{"compound": "Mg2BaP2", "space_group": "P-3m1, trigonal", "system": "+2.25% (0001) biaxial strain, out-of-plane dimension fixed", "method": "PBEsol", "remark": "without LO-TO splitting", "top optical phonon [cm⁻¹]": 297}
{"compound": "Ni2Hf3Si3", "space_group": "Cmcm, orthorhombic", "method": "PBE", "largest spin moment on one atom [μB]": 0.000}
{"compound": "post-perovskite calcium iridate", "method": "r²SCAN", "lattice constant a [Å]": 3.186, "lattice constant b [Å]": 9.794, "lattice constant c [Å]": 7.298, "density [g/cm³]": 8.174, "mean distance to the nearest neighbour [Å]": 2.079, "experimental value": "a = 3.147, b = 9.859 Å (post-perovskite, Cmcm setting, diffraction, on the paper's own axes)"}
{"compound": "NbWAl6", "space_group": "P4/mmm", "system": "at 16 GPa", "method": "r²SCAN", "density of states within about 0.2 eV of the Fermi level [states/eV per atom]": 0.349}